compound  symmetry  functional  average volume per atom [A^3/atom]  expt.
Ni3OF5  P2/m, no. 10  r²SCAN+U  11  -
La2Co3RhAs4  P-4m2, no. 115  r2SCAN  17  -
MoRh2Pt4  C2/m, no. 12  r2SCAN  15  -
Sr4Pd3Ag  Pmm2, no. 25  r2SCAN  28  -
Ba2Cu(OH)6  P21/c, no. 14  r²SCAN+U  11  volume 10.85 Å³/atom (298 K, diffraction)
BaRhIrGa2  I-4m2, no. 119  r2SCAN  21  -
Ca2Au4SnGe3  P-4m2  r2SCAN  21  -
Cu3Co3Te2O16  P1, no. 1  r²SCAN+U  11  -